With GLLB-SC, we obtain for AlB2N3 (No. 119) an average electron effective mass of 0.45 m₀.

With GGA-PBEsol, we obtain for GaBAsSb (No. 160) (+1.6% isotropic strain within the (0001) plane) a polycrystalline shear wave velocity of 3.183 km s⁻¹ and a θ_D from elastic constants of 380.3 K.

Calculations on GaAlP2 (R3m) with r²SCAN (remark: doubtful) yield an average electron effective mass of 0.32 m₀.

With rev-vdW-DF2, we obtain for Cr3Si (Pm-3n) a volume of 11.3 Å³ per atom. When it is measured, the volume is 11.81 Å³/atom (diffraction).

With GGA-PBE, we obtain for hcp Sc (P63/mmc) (-4.5% uniaxial strain along [0001]) a volume of 23.9 Å³ per atom. Experimentally, unstrained Sc (P63/mmc) has a volume of 25.00 Å³/atom (diffraction).

Calculations on ZnO (-0.5% isotropic strain within the (0001) plane) with Tersoff (force field) yield a strain energy of 0.408 meV atom⁻¹ and an avg. in-plane stress (+ = tension) of -1.115 GPa.

With LDA, we obtain for VMoC (No. 119) a calculated band gap of 0.00 eV. As measured, VMoC (hexagonal) has a band gap of 0 eV (a metal, no gap).

Calculations on zinc-blende GeC (F-43m) with GFN1-xTB (tight binding) yield a G_Hill of 108.5 GPa, a Young's modulus (Voigt–Reuss–Hill average) of 265.1 GPa, an alloy formation energy referenced to the Fd-3m phases of germanium and carbon of 1050 meV atom⁻¹, a ν_H of 0.222, a polycrystalline longitudinal elastic wave velocity v_l of 7.323 km s⁻¹ and a polycrystalline shear wave velocity of 4.379 km s⁻¹.